Simulation summary

Sc₃Ru₂Fe (space group P4/mmm, #123) by DFT (PBEsol) -> density 6.920 g cm⁻³, mean nearest-neighbour distance 2.720 Å, cell parameter a 3.167 Å, c lattice constant 9.397 Å, mean separation ⟨d⟩ between iron and its 8 closest neighbors 2.732 Å
Cs₂AuCuTeSe (space group Cm, #8), superlattice period 1 + 1 by HSE06 hybrid DFT -> density 4.786 g cm⁻³, mean nearest-neighbour distance 2.832 Å, cell parameter a 16.25 Å, lattice constant b 5.659 Å, c lattice constant 5.531 Å, β (conventional cell) 90.63 °
BaZnSbF (space group P4/nmm, #129) by r2SCAN meta-GGA -> density 5.897 g cm⁻³, mean nearest-neighbour distance 2.705 Å, cell parameter a 4.447 Å, c lattice constant 9.780 Å, mean separation ⟨d⟩ between barium and its 4 closest neighbors 2.659 Å [experiment: a = 4.436 Å (295 K, powder XRD)]
ordered K₀.₅Na₀.₅NbO₃ (space group P4/mmm, #123), superlattice period 1 + 1 by HSE06 hybrid DFT -> density 4.615 g cm⁻³, mean nearest-neighbour distance 2.140 Å, cell parameter a 5.594 Å, c lattice constant 3.954 Å, mean separation ⟨d⟩ between potassium and its 12 closest neighbors 2.805 Å, mean separation ⟨d⟩ between sodium and its 12 closest neighbors 2.788 Å [experiment: K0.5Na0.5NbO3 (alloy, monoclinic perovskite): density = 4.54 g/cm³ (ceramic, X-ray density, X-ray diffraction)]
ordered Mg₀.₅Cd₀.₅CoNiIn (space group P4̄m2, #115), superlattice period 1 + 1 by DFT (PBEsol) -> density 8.749 g cm⁻³, mean nearest-neighbour distance 2.640 Å, cell parameter a 4.308 Å, c lattice constant 6.152 Å, mean separation ⟨d⟩ between magnesium and its 8 closest neighbors 2.636 Å, mean separation ⟨d⟩ between cadmium and its 8 closest neighbors 2.658 Å
Y6AsPTe4 (space group P2/m), 1 + 1 superlattice by r2SCAN meta-GGA -> density 5.803 g cm⁻³, mean nearest-neighbour distance 2.939 Å, cell parameter a 7.317 Å, lattice constant b 4.217 Å, c lattice constant 10.66 Å, β (conventional cell) 90.02 °
ReMoB2 (space group I-4m2), 1 + 1 superlattice by r2SCAN meta-GGA -> density 12.43 g cm⁻³, mean nearest-neighbour distance 2.082 Å, cell parameter a 3.093 Å, c lattice constant 16.96 Å, mean separation ⟨d⟩ between molybdenum and its 7 closest neighbors 2.349 Å, mean separation ⟨d⟩ between rhenium and its 7 closest neighbors 2.308 Å
Sc₂NiPd (space group P4/mmm, #123), superlattice period 2 + 2 by DFT (PBEsol) -> density 6.469 g cm⁻³, mean nearest-neighbour distance 2.756 Å, cell parameter a 3.181 Å, c lattice constant 12.94 Å, mean separation ⟨d⟩ between palladium and its 8 closest neighbors 2.813 Å, mean separation ⟨d⟩ between nickel and its 8 closest neighbors 2.729 Å
BaLiAgGa (space group P2₁/m, #11), superlattice period 2 + 2 by r2SCAN meta-GGA -> density 5.034 g cm⁻³, mean nearest-neighbour distance 2.823 Å, cell parameter a 7.850 Å, lattice constant b 4.609 Å, c lattice constant 12.13 Å, β (conventional cell) 104.6 °
AuAlZn (space group P4/mmm), 4 + 4 superlattice by r2SCAN meta-GGA -> density 8.863 g cm⁻³, mean nearest-neighbour distance 2.592 Å, cell parameter a 4.253 Å, c lattice constant 23.98 Å, mean separation ⟨d⟩ between aluminum and its 4 closest neighbors 2.593 Å, mean separation ⟨d⟩ between zinc and its 4 closest neighbors 2.610 Å
Po₃AsP (space group P2/m, #10), superlattice period 1 + 1 by r2SCAN+D3(BJ) -> density 8.458 g cm⁻³, mean nearest-neighbour distance 2.888 Å, cell parameter a 7.146 Å, lattice constant b 4.117 Å, c lattice constant 10.04 Å, β (conventional cell) 103.0 °
MoSe2F (space group R-3m) by r2SCAN meta-GGA -> density 5.969 g cm⁻³, mean nearest-neighbour distance 2.317 Å, cell parameter a 3.355 Å, c lattice constant 23.37 Å, avg. NN distance (Se) 2.240 Å
MnCo₆Pt (space group Pmm2, #25) by DFT (PBEsol) (remark: doubtful) -> density 11.38 g cm⁻³, mean nearest-neighbour distance 2.448 Å, cell parameter a 2.535 Å, lattice constant b 4.006 Å, c lattice constant 8.674 Å, mean separation ⟨d⟩ between cobalt and its 8 closest neighbors 2.460 Å
LaCoPt (space group Imma, #74) by DFT (PBEsol) -> density 10.75 g cm⁻³, mean nearest-neighbour distance 2.561 Å, cell parameter a 4.102 Å, lattice constant b 8.118 Å, c lattice constant 7.294 Å, mean separation ⟨d⟩ between platinum and its 3 closest neighbors 2.534 Å
ordered Hf₁.₅Zr₁.₅N (space group R3̄, #148), superlattice period 2 + 2 by r2SCAN meta-GGA -> density 9.799 g cm⁻³, mean nearest-neighbour distance 2.238 Å, cell parameter a 5.606 Å, c lattice constant 31.28 Å, mean separation ⟨d⟩ between hafnium and its 2 closest neighbors 2.228 Å, mean separation ⟨d⟩ between zirconium and its 2 closest neighbors 2.268 Å
ordered LaCoSi₁.₅Ge₁.₅ (space group Pmm2, #25), superlattice period 1 + 1 by r2SCAN meta-GGA -> density 6.569 g cm⁻³, mean nearest-neighbour distance 2.460 Å, cell parameter a 4.257 Å, lattice constant b 4.258 Å, c lattice constant 9.734 Å, avg. NN distance (Si) 2.298 Å